First-principles data

Task: estimate the PET-OMAD-S (machine-learned potential) result for orthorhombic IrPtCu2Al2 [Fmm2].
Answer: volume 14.1 Å³/atom

Q: What does HSE06 give for tetragonal Cu2CdGeSe4?
A: The theoretical smallest direct gap is 0.856 eV.
Measurements on it find a band gap of 1.29 eV (300 K).

Q: What does SevenNet-l3i5 (machine-learned potential) give for tetragonal Hf5Os4Co [P4/mmm]?
A: The volume is 17.0 Å³/atom.

Task: estimate the PET-OMat-S (machine-learned potential) result for hexagonal CsMnBr3 [P63/mmc] (+2% biaxial strain in the (0001) plane) (remark: not the ground state).
Answer: volume 36.3 Å³/atom
Experimentally, unstrained CsMnBr3 (P63/mmc) has a volume of 32.76 Å³/atom (diffraction).

Task: estimate the r2SCAN+D3(BJ) result for La3Ru2Si3 [C2/m].
Answer: density of states within about 0.2 eV of the Fermi level 0.402 states/eV per atom

Task: estimate the HSE06 result for HfCuSn [P63/mmc].
Answer: lowest optical phonon at the zone centre (negative if imaginary) -64.25 cm⁻¹

Q: What does RPA@r2SCAN give for tetragonal WCu3 [I4/mmm] (remark: doubtful: it includes the strain energy of another functional's geometry)?
A: The energy of formation is 0.47 eV/atom.

Task: estimate the HSE06 result for triclinic Mg4CdHgS6 [P1].
Answer: volume 23.6 Å³/atom

Q: What does TASK give for tetragonal AsGaO3 [P4mm]?
A: The mean electron mass is 0.35 m_e.

Task: estimate the LDA (VWN) result for trigonal SiBi4Se7 [P-3m1] (-4.5% biaxial strain in the (0001) plane).
Answer: theoretical smallest direct gap 0.470 eV

Q: What does r2SCAN give for MgZrPd2 [I-4m2]?
A: The volume is 17.6 Å³/atom.

Task: estimate the HSE06 result for SrHfO3 [Cmcm] (+2% uniaxial strain along [100], other dimensions held).
Answer: mean distance to the nearest neighbour 2.042 Å, shortest distance from O to its first shell of neighbours 1.861 Å and longest distance from O to its first shell of neighbours 2.079 Å

Q: What does PBEsol+SOC give for Ir3Co2 [I4/mmm]?
A: The net moment is 0.47 μB/atom.

Task: estimate the PBEsol result for triclinic Ta2Ga3 [P-1] (remark: doubtful: it relaxed to a cell whose proportions differ from the given one's by over 8%).
Answer: energy of formation -0.19 eV/atom

Q: What does HSE06 give for Pb2AgCuS2F2 [P-4m2]?
A: The density is 7.822 g/cm³, the mean distance to the nearest neighbour is 2.549 Å, the lattice constant a is 4.013 Å, the lattice constant c is 9.069 Å and the mean distance from the Pb site to its 4 nearest neighbours is 2.530 Å.

Task: estimate the HSE03 result for cubic TiGa3 [Pm-3m].
Answer: theoretical band gap 0.00 eV
Measurements on TiGa3 (tetragonal, I4/mmm) find a band gap of 0 eV (a metal, no gap).